crystal & space group & case & method & remark & result & measured \\
\hline
SiH3Cl/Cu(111) adsorption system & - & - & detailed balance with unit sticking on r2SCAN+rVV10//rev-vdW-DF2 & the same calculation in rev-vdW-DF2 missed its lab check on binding energies & log10 k_des (s⁻¹) at 200 °C 7.6; log10 k_des (s⁻¹) at 300 °C 9.1; log10 k_des (s⁻¹) at 400 °C 10.1 & - \\
atomic F adsorbed on bare rutile SnO2(110) & - & surface coverage 0.78 /nm² & HSE06-D3//r2SCAN+rVV10 & not checked against measurements; the program warned about an electronic state; the gap nearly closes, so it's sensitive to the cell and method; depends on the slab's thickness & adsorption energy (negative if bound) -1.99 eV; E_ad referenced to 0.5 F2 -1.21 eV & - \\
monoclinic IGZO & P2/m, monoclinic & Al substitutional on Ga paired with the Zn vacancy (Al_Ga–V_Zn), Ga and Zn ordered in rows, charge -1, spin 1/2, about C1 symmetry, nucleus: O with 1 Ga at 1.90 Å and 1 Zn at 1.99 Å, with the most spin & DD-PBE0 on HSE06 geometries & this charge is never the stable one & ¹⁷O A_iso -47.4 MHz; anisotropic ¹⁷O hyperfine coupling constant b (A∥ = a + 2b) -127 MHz; eQV_zz/h at the ¹⁷O nucleus -13.7 MHz; Voronoi spin population of the atom 0.851 electrons & - \\
Br-terminated Si(100)-(2×1), one Br per dimer atom & - & etch step (*Si)2(*SiBr)SiBr + HBr(g) → (*Si)(*SiBr)SiBr2 + *SiH (HBr breaking the Si-Si back bond), in-plane supercell area: 1.18 nm2 & r2SCAN+rVV10 & other bonds change too & ΔE_ZPE for the barrier measured from the adsorbed state -0.02 eV; ZPE correction to the transition-state energy (vs. separated reactants) 0.00 eV & - \\
reconstructed, F-bearing fluorinated monoclinic ZrO2(-111) surface with 1.5 HF adsorbed per nm² & - & removal of one surface atom as ZrF4(g), in-plane supercell area: 1.33 nm2 & rev-vdW-DF2//r2SCAN+rVV10 & not checked against measurements; an upper bound & lowest-energy removal cost among the sites examined, any ligands taken off the surface 2.19 eV & - \\
short-circuited ZrN(111)/Pca2_1-ZrO2(001)/ZrN(111) heterostructure with each electrode terminated by its Zr plane & - & 8-cation-layer film, NaCl-type ZrN coherently strained to it, single domain, atomically abrupt interfaces, cubic fluorite as the polarization reference & TASK on r2SCAN+rVV10 geometries & the same calculation in r2SCAN+rVV10 missed its lab check; the electrode is strained by up to 6.2%; a band edge is near the Fermi level in r2SCAN+rVV10, so carriers may spill into the film; includes any change in the interface's bonding & Δφ_Bn on switching P from pointing toward the electrode to pointing away from it 0.62 eV & - \\
bare α-Al2O3(0001) & - & ordered monolayer of the amine C8H19N (R-NH2 → RNH2*, R = octyl), 3.41 molecules per nm², 2 per cell & rev-vdW-DF2 & not checked against measurements & energy of reaction per attached molecule starting from the unfunctionalised substrate and the gas (negative if downhill) -2.26 eV; SAM formation energy per area vs the unfunctionalized surface and gas-phase precursor (favorable when negative) -7.7 eV/nm² & - \\
CH3CHC/Rh(211) adsorption system & - & - & rev-vdW-DF2 & this method missed its lab check & formation energy w.r.t. CH4(g) + H2(g) 1.91 eV & - \\
interstitial O2 in a-InGaZnO with In:Ga:Zn = 2:1:3 & - & void-adjacent site whose q = 0 configuration is triplet O2 with neither O metal-bound & HSE06 hybrid DFT & a learned potential made the glass; not checked against measurements, and a related check on crystals missed; one site in one model & effective correlation energy U -0.41 eV & - \\
a-In-Zn-O (cation ratio In:Zn = 1:5) & - & H atom (neighbours Zn at 1.74 Å (which has 4 O), Zn at 2.23 Å (4 O); nearest O at 2.25 and 2.30 Å) with the most spin in its sphere at interstitial H (charge 0; as H on metal; nearest metals Zn at 1.7 Å, Zn at 2.2 Å, Zn at 2.6 Å, In at 2.6 Å and Zn at 2.6 Å) & LAK on r2SCAN geometries & a learned potential made the glass; this form is never the stable one in HSE06 & s-projected atomic spin population (PAW sphere) 0.235 electrons & - \\
clean Ru(0001) & - & reaction Hf(MeCp)2Me(OMe) → C14H19HfO* + H* (by C-H scission; Hf(MeCp)2Me(OMe) = methoxo(methyl)bis(methylcyclopentadienyl)hafnium) at a full inhibitor layer of (dimethylamino)trimethylsilane (bound by SiMe3(NMe2) → SiC5H14N* + ½ H2; 1.9 per nm²), 1.57 nm² periodic slab model & r2SCAN+rVV10 & an unconfirmed saddle; the inhibitors move aside, over an unknown barrier & transition-state Bader charge of the reacting Ru atom 0.09 e; transition-state Bader charge of the reacting C atom -0.26 e; transition-state Bader charge of the reacting H atom -0.02 e & - \\
bare Mo(110) & - & MoCl5 adsorbed on a full inhibitor layer of tris(dimethylamino)(methyl)silane (bound by SiMe(NMe2)3 → SiC5H15N2* + C2H6N*; 1.3 per nm²), 1.54 nm² cell & transition-state theory on rev-vdW-DF2//r2SCAN+rVV10 & not checked against measurements; the adsorbed precursor is ionized, so this holds only at about one per cell; with estimated vibrations & activation energy of non-dissociative desorption at 400 °C (Arrhenius) 1.71 eV; log10 of the molecular desorption rate constant in s⁻¹ at 250 °C 0.4; log10 of the molecular desorption rate constant in s⁻¹ at 400 °C 4.1; log10 of the molecular desorption rate constant in s⁻¹ at 550 °C 6.4 & - \\
sphalerite-structure AlN:Sb (25 at.% of cations) & - & stress-free, Al36Sb12N48 SQS supercell, one configuration & DFT (PBEsol) & not checked against measurements & cell length a 4.566 angstrom & - \\
substitutional Mo at the Si site 3.0 Å below the Co/Si-terminated CoSi(100) surface & - & - & RPBE on rescaled rev-vdW-DF2 geometries & the same calculation in rev-vdW-DF2 missed its lab check on pure metals & segregation energy E_seg with respect to the same type of site at a depth of 4.4 Å (negative if this site is favoured) -0.04 eV & - \\
zincblende silicon carbide & - & B substitutional on C (B_C), 3C polytype, charge +1, spin 1, about C3v symmetry, nucleus: Si with 3 C at 1.86 to 1.88 Å and 1 B at 2.02 Å, 2.02 Å from the atom with the most spin, mean of 3 alike & r2SCAN on HSE06 geometries & the ground state is unsure; the isotropic part lacks core polarization & isotropic part of the ²⁹Si hyperfine tensor 0.74 MHz; anisotropic HF interaction constant b for ²⁹Si (defined by A∥ = a + 2b) -8.23 MHz & - \\
dissociative electron attachment to gas-phase GeBrI yielding GeI⁻ + Br & - & - & CCSD(T)//ωB97X-D3(BJ) & not checked against measurements & thermodynamic threshold energy at 0 K 1.76 eV & - \\
amorphous Si3N4 surface with 4.3 NH2 nm⁻² and 4.3 NH nm⁻² & - & reaction N-H* + Ru(EtCp)(dmpd) → N-Ru(EtCp)* + Hdmpd (Ru(EtCp)(dmpd) = (2,4-dimethylpentadienyl)(ethylcyclopentadienyl)ruthenium) at a full inhibitor layer of acetic acid (bound by AcOH + NH2* → C2H3O2* + NH3; 4.3 per nm²), less one molecule per cell,, 1.16 nm² periodic slab model & ωB97M-V//r2SCAN+rVV10 & not checked against measurements; its edge-sharing tetrahedra may be unusually reactive; one patch of a glass that a learned potential made; the slab has a lower form & ΔE, separated reactants → adsorbed products 1.20 eV; reaction energy between isolated reactants and isolated products 1.82 eV & - \\
TiN (100), bare & - & reaction MoOF4 → MoOF3* + F* at a full inhibitor layer of acetylacetone (enol) (bound by Hacac → C5H7O2* + ½ H2; 3.4 per nm²), less one molecule per cell,, surface cell area 1.78 nm², p = 10 Pa & transition-state theory on optB88-vdW//r2SCAN+rVV10 & not checked against measurements; with estimated vibrations & Arrhenius activation energy for reaction from the adsorbed state (400 °C) 0.16 eV; log10 of the surface reaction rate constant relative to the adsorbed state, k in s⁻¹, T = 400 °C 12.0; common logarithm of the rate coefficient for the reverse process (per second) at 400 °C -1.1 & - \\
P-doped silica glass (PSG, atomic P/Si = 1/8, Si32P4O74 supercell) & - & one H2 molecule, in the ring of 9 Si, 2 P and 11 O forming one cell's limiting constriction, whose centre lies 1.42 Å from the nearest atom of the undistorted network, shortest contact 1.98 Å for H···O & transition-state theory on r2SCAN+rVV10 & not checked against measurements; the glass is a bond-switching model; uncertain by an order of magnitude or more; a real film may be far more permeable & log₁₀[P/(mol m⁻¹ s⁻¹ Pa⁻¹)] (that cell, dilute gas, 25 °C) -22.8; log₁₀[P/(mol m⁻¹ s⁻¹ Pa⁻¹)] (that cell, dilute gas, 200 °C) -19.2; log₁₀[P/(mol m⁻¹ s⁻¹ Pa⁻¹)] (that cell, dilute gas, 400 °C) -17.3; log₁₀[P/(mol m⁻¹ s⁻¹ Pa⁻¹)] (that cell, dilute gas, 900 °C) -15.3 & - \\
an O vacancy near the interface of SiO2 on the polar faces of GaN & - & 4.8 Å into the amorphous SiO2 from interface 2, the N face, (000-1), of GaN against SiO2, at a site bonded to 2 Si & TASK & one site in one model; a metastable level in HSE06; a nearby site is lower; a lower state of another sort isn't counted; the same calculation in HSE06 missed its lab check & thermodynamic charge-state transition energy (+2/+1) from the valence band top of GaN 0.93 eV & - \\
AlCl3 adsorbed on fluorinated anatase TiO2(001), with 4.7 terminal F per nm² & - & coverage 0.78 × 10¹⁴ cm⁻², molecular state & ωB97M-V//r2SCAN+rVV10 & not checked against measurements; the real surface's reconstruction is left out; counts from the monomer, though the vapour can be largely dimers & adsorption energy (negative if bound) -1.82 eV & - \\
reaction Ni(CH2CHCH2)(a) → Ni(CH2CHCH)(a) + H(a) on δ-Ni2Si(100), Ni termination, b < a < c axis convention & - & - & harmonic transition-state theory on r2SCAN+rVV10//rev-vdW-DF2 & the same calculation in rev-vdW-DF2 missed its lab check on barriers & log10 of the forward rate constant in s⁻¹ at 200 °C 5.7; log10 of the forward rate constant in s⁻¹ at 300 °C 7.0; log10 of the forward rate constant in s⁻¹ at 400 °C 7.9; log10(k_rev/s⁻¹) at 300 °C, per site at unit coverages 10.4 & - \\
α-quartz SiO2 & P3221 & vacancy of O next to interstitial H, charge +1, atom: Si with 1 H at 1.47 Å and 3 O at 1.62 Å, 1.5 Å from the defect & PBEsol ΔSCF on r2SCAN geometries & such values missed their lab check; the frozen core may make Si's shifts 10 to 20% too large & Si 2p XPS chemical shift relative to the defect-free host 0.01 eV & - \\
the gas-phase dissociative electron attachment e⁻ + ZnI2 → ZnI⁻ + I & - & - & B2GP-PLYP-D3(BJ)//ωB97X-D3(BJ) & not checked against measurements & thermodynamic threshold energy at 0 K 0.88 eV & - \\
clean ruthenium (0001) versus OH-terminated amorphous HfO2 (6.7 OH/nm²) & - & initial uptake of tetrakis(dimethylamido)hafnium after the inhibitor chlorotrimethylsilane (100 Pa; a layer with a one-molecule gap in each cell wherever it stays), p_precursor = 10 Pa & transition-state theory on optB88-vdW//r2SCAN+rVV10 (no better than guessing on published processes) & r2SCAN+rVV10 missed its lab check on sticking probabilities; first steps on ideal surfaces, not a film's selectivity; one patch of a glass that a learned potential made; this approach missed its lab check on selectivity; uptake on HfO2 is rough; uptake on Ru(0001) may be too high & log10 of the Ru(0001)/HfO2 uptake rate ratio at 150 °C 0.0; log10 of the Ru(0001)/HfO2 uptake rate ratio at 250 °C 0.1 & - \\
heavily doped Ge (Fd-3m) with Al substituting for 1.56% of the host atoms (6.8×10²⁰ cm⁻³) & - & periodic neutral impurities, r2SCAN lattice of the undoped host, spin-orbit coupling neglected, conduction band minimum taken at the L point & r2SCAN meta-GGA & the same calculation in HSE06 missed its lab check & rigid-band blue shift of the absorption edge of the undoped host at the same hole density 0.637 eV; rigid-band optical mass of the undoped host at the same hole density 0.287 mₑ; unscreened plasmon energy of the undoped host at matched hole density in the rigid-band approximation (RBA) 1.81 eV & - \\
(Zn, Hf)-codoped w-GaN with Zn on 16.7% and Hf on 16.7% of cation sites & - & (0001) film, equibiaxial strain +2%, one SQS realization, cell contents Ga32Zn8Hf8N48 & r2SCAN+rVV10 & - & effective coordination number of N 3.9; mean bond length around N 1.996 angstrom & - \\
free-standing (101) slab of polar orthorhombic (Pca21) HfO2 with 8 cation layers & - & c-axis polarization, 1 HF added to each side of the slab, in-plane cell area 36 Å² & r2SCAN+rVV10 & not checked against measurements & polar displacement at the film center normalized to the bulk value (along the bulk polar direction) 50 %; magnitude of the in-plane cation off-centering relative to the anions at the slab center 0.149 angstrom; cation off-centering with respect to the anion sublattice in the middle of the film, toward the positive face 0.061 angstrom & - \\
amorphous In-Ga-Zn oxide (In:Ga:Zn = 2:1:1) & - & O atom (bonded to 1 In, 1 Ga and 2 Zn; 2.97 Å from the defect) at an O vacancy holding one H (charge +1; as H on metal; the missing O was bonded to 1 Ga and 2 Zn; nearest metals Ga at 1.9 Å, Zn at 2.0 Å, Zn at 2.8 Å, Zn at 3.0 Å and Zn at 3.3 Å) & r2SCAN meta-GGA & not checked against measurements; a learned potential made the glass; without the cell's charged background, about 0.2 eV higher per unit of positive charge; with the core hole its sign may differ & O 1s binding energy shift without final-state effects, relative to the O average in the defect-free film 0.35 eV; initial-state O 1s core-level binding energy shift relative to the same atom in the defect-free structure 0.01 eV & - \\
cubic GaLa3Br3 & Pm-3m, cubic & - & r2SCAN meta-GGA & without dispersion, so weakly bound layers or chains may lie too far apart & cell length a 6.141 angstrom & a = 6.075 Å (diffraction) \\
gas-phase oxidative-addition pathway from Rh(CH2CHCH2)(CO)2 + SiH2Cl2 to RhH(CH2CHCH2)(SiHCl2)(CO)2 & - & - & ωB97X-D3(BJ) & - & activation entropy at 298 K and 1 bar relative to the separated reactants on the singlet surface -186.9 J/(mol K); zero-point energy correction to the activation enthalpy from separated reactants (singlet pathway) 3.7 kJ/mol & - \\
Cl–Sn pair (neutral atoms, isolated) & - & lowest-energy electronic solution found, vs. two non-interacting atoms & scalar-relativistic CCSD(T) & not checked against measurements & interaction energy at a separation of 1.6 Å 9.059 eV; interaction energy at a separation of 1.8 Å 1.081 eV; interaction energy at a separation of 2 Å -2.320 eV; interaction energy at a separation of 2.2 Å -3.548 eV & - \\